Simulation summary

AgC₂SbTi₄ (space group P-6m2, #187) by PBEsol → wavenumber of the lowest-lying optical phonon at the Brillouin zone centre (negative if imaginary) 63.42 1/cm, phonon-limited basal-plane resistivity at room temperature 28.28 uOhm cm, c-axis resistivity due to electron-phonon scattering at room temperature 43.31 uOhm cm, conduction-electron mean free path at room temperature 5.512 nm
AlAsO₄ (space group Cmcm, #63), cell parameters taken from AlPO₄ by G0W0+BSE → binding energy Eb of the lowest-energy direct exciton 0.821 eV, EX (lowest bright state) 6.302 eV, index of refraction at 589 nm (excitons included) 1.738; vs observed: unstrained AlAsO4 (trigonal, P3121): refractive index = 1.596 (at 589.6 nm)
BaCa₃Se₄ (space group P4/mmm, #123) by r2SCAN → calculated direct gap Eg,dir 2.384 eV
Sr2CaZn2P4 (space group C2/m) by MACE-MPA-0 (machine-learned potential) → Voigt–Reuss–Hill shear modulus 33.10 GPa, E_VRH 83.19 GPa, maximum zone-centre vibrational frequency of the computational cell 346.5 1/cm, formation energy referenced to the C2/m phases of Sr₃Zn₂P₄ and Ca₃Zn₂P₄ -8.078 meV atom⁻¹, polycrystalline Poisson's ratio ν (Hill average) 0.257, polycrystalline longitudinal elastic wave velocity vl 5.094 km/s
YbMg2Sb2 (space group P-3m1) by HSE06 → cell volume per atom 28.5 Å³/atom; vs observed: volume = 28.24 Å³/atom (diffraction)
BiCl₆LiRb₂ (space group Fm-3m, #225) by HSE06 → calculated direct gap Eg,dir 4.965 eV
BaCuGaSn₂ (space group I4mm, #107) by PET-OMat-S (machine-learned potential) → compression modulus 48 GPa
CdPRb (space group P4/nmm, #129), cell parameters taken from RbZnP by HSE06 → calculated bandgap energy 1.26 eV
GaIn₂Te₃ (space group P-3m1, #164), biaxially strained by -2% in the (0001) plane by PBEsol (remark: doubtful) → bare c-axis plasma frequency ωp,c 6.320 eV, ΔE vs. the undeformed cell 4.162 meV atom⁻¹
GeN₂Sn (space group P6₃/mmc, #194) by OFR2 → cell volume per atom 13.6 Å³/atom
Ga₃InN₄ (space group Amm2, #38), biaxially strained by +1% in the (001) plane by r2SCAN → longest center-to-vertex distance in the In coordination polyhedron 2.125 angstrom, lattice strain Δd/d0 of the (001) planes -1.139 %
Al₄As₄CdSe (space group R3m, #160) by SCAN (remark: doubtful: it includes the strain energy of another functional's geometry) → formation energy from the elements -0.61 eV atom⁻¹
PtV (space group Cmmm, #65) by PBEsol → density of states within about 0.2 eV of the Fermi energy 0.983 states/eV per atom, avg. Fermi velocity vF 2.735 10⁵ m/s
InPSSe₃ (space group P1, #1) by r2SCAN-L → calculated direct gap Eg,dir 2.117 eV
β-O₂Se, biaxially strained by -1.6% in the (001) plane by optB88-vdW → cell volume per atom 14.2 Å³/atom; vs observed: unstrained O2Se (P42/mbc): volume = 14.65 Å³/atom (173 K, diffraction)
O₁₂Sc₆W (space group R-3, #148), applied [1-100]–[0001] shear of +5.4% by HSE06 → wavenumber of the lowest-lying optical phonon at the Brillouin zone centre (negative if imaginary) 124.6 1/cm